Compound & Symmetry & System & Functional & Remark & Result & lab value \\
\hline
4H-zinc sulfide & - & +4.5% shear deformation between [11$\bar{2}$0] and [1$\bar{1}$00] & HSE06@PBE & - & calculated band gap 3.33 eV & unstrained ZnS (4H, P63mc): band gap 3.85 eV \\
CuGaO$_{4}$Sc & #160 & - & SevenNet-l3i5 (machine-learned potential) & - & lowest optical phonon at the zone centre (negative if imaginary) 83.60 cm⁻¹ & - \\
O$_{5}$TaV & #12 & (001) plane strained biaxially by +2% & PET-OMat-S (machine-learned potential) & - & energy relative to the unstrained cell 6.953 meV/atom; mean in-plane stress, positive in tension 3.406 GPa & - \\
CsW3O9 & P6/mmm & - & PET-OMat-S (machine-learned potential) & - & volume 14.7 Å³/atom & - \\
lithium bifluoride (LiHF$_{2}$) & #166 & - & DFT-r2SCAN & - & lowest optical phonon at the zone centre (negative if imaginary) 164.0 cm⁻¹; mean electronic relative permittivity 1.879; long-wavelength refractive index (mean over directions) 1.371; birefringence (extraordinary less ordinary index) 0.097 & refractive index 1.408 (at 589 nm, greatest principal value) \\
ordered In$_{0.75}$Ga$_{0.25}$P$_{0.5}$As$_{0.5}$ & #8 & (001) plane strained biaxially by -2% & DFT-PBE & - & lattice constant a 13.74 Å; lattice constant b 4.125 Å; lattice constant c 7.404 Å; density 5.015 g/cm³; mean distance to the nearest neighbour 2.514 Å; shortest distance from Ga to its first shell of neighbours 2.436 Å & - \\
ordered Zr$_{0.5}$Ti$_{0.5}$O$_{2}$ & #51 & - & DFT-r2SCAN & - & lowest optical phonon at the zone centre (negative if imaginary) -167.3 cm⁻¹; mean electronic relative permittivity 5.002; long-wavelength refractive index (mean over directions) 2.236 & Zr0.5Ti0.5O2 (Pbcn): refractive index 2.2 (film, at 500 nm) \\
o-hafnium oxide & #29 & uniaxial ε_[010] = +1.6%, ε$_{⊥}$ = 0 & HSE06@PBE & - & calculated smallest direct gap 6.605 eV & unstrained HfO2 (phase not stated): smallest direct gap 5.9 eV \\
C$_{5}$HfTa$_{2}$W$_{2}$ & #5 & pressurized to 8 GPa & DFT-PBEsol & - & calculated band gap 0.00 eV & - \\
tetragonal bismuth oxybromide & #129 & - & SevenNet-l3i5+D3(BJ) (machine-learned potential) & - & volume 20.7 Å³/atom & volume 20.64 Å³/atom (diffraction) \\
Ba$_{2}$MnMoO$_{6}$ & #225 & (001) plane strained biaxially by +1.5% & DFT-PBEsol & doubtful & energy relative to the unstrained cell 0.060 meV/atom & - \\
SnSi3Ge4 & Amm2 & - & DFT (LDA) & - & lowest optical phonon at the zone centre (negative if imaginary) 49.43 cm⁻¹ & - \\
NiPt & R-3m & - & EAM (force field) & - & volume 12.7 Å³/atom & - \\
tetragonal rutile vanadium dioxide & - & (001) plane strained biaxially by +0.5% & SCAN & doubtful & calculated band gap 0.00 eV & unstrained VO2 (monoclinic, P21/c): optical gap 0.62 eV (semiconducting phase, just below the 340 K transition, optical measurements) \\
glaserite-type K$_{1.5}$Na$_{0.5}$SeO$_{4}$ & #164 & ε_[1$\bar{1}$00] = +3%, uniaxial & DFT-r2SCAN & without LO-TO splitting & highest zone-center phonon 928 cm-1 & - \\
aluminum antimonide (AlSb) & - & - & DFT-PBE & - & shear modulus (Hill average) 28.76 GPa; Young's modulus (Hill average) 72.26 GPa; elastic constant C11 76.50 GPa; elastic constant C12 35.96 GPa; elastic constant C44 36.35 GPa & shear modulus 31.9 GPa, Young's modulus 79.4 GPa (zincblende, isotropic polycrystal average), C11 89.39 GPa (sphalerite, 300 K, ultrasonic wave propagation), C12 43.4 GPa, C44 40.8 GPa \\
ordered Sn$_{0.75}$Si$_{0.25}$ & #115 & under biaxial strain of -4.5% in the (100) plane, other dimensions fixed & PBE0 & - & calculated band gap 0.46 eV & - \\
B$_{2}$CoFe$_{2}$Mn & #35 & - & DFT-PBEsol & - & calculated band gap 0.00 eV & - \\
F$_{4}$GaLi & #166 & - & DFT (LDA) & - & electron effective mass 0.58 m_e & - \\
scandium arsenate (ScAsO$_{4}$) & #82 & - & DFT-PBE & without LO-TO splitting & highest zone-center phonon 927 cm-1 & - \\
W3MoSe8 & Pmm2 & - & PBE+D3(BJ) & - & longest distance from Se to its first shell of neighbours 2.534 Å & - \\
CsCl-type FeRh & - & - & WC & - & volume 13.1 Å³/atom & volume 13.41 Å³/atom (diffraction) \\
cadmium telluride (CdTe) & - & uniaxial ε_[111] = -4.5%, ε$_{⊥}$ = 0 & DFT-PBE & - & energy relative to the unstrained cell 14.22 meV/atom; uniaxial stress, positive in tension -2.831 GPa & - \\
Re$_{2}$SSe$_{3}$ & No. 187 & - & PBE+D3(BJ) & - & formation energy -0.17 eV/atom & - \\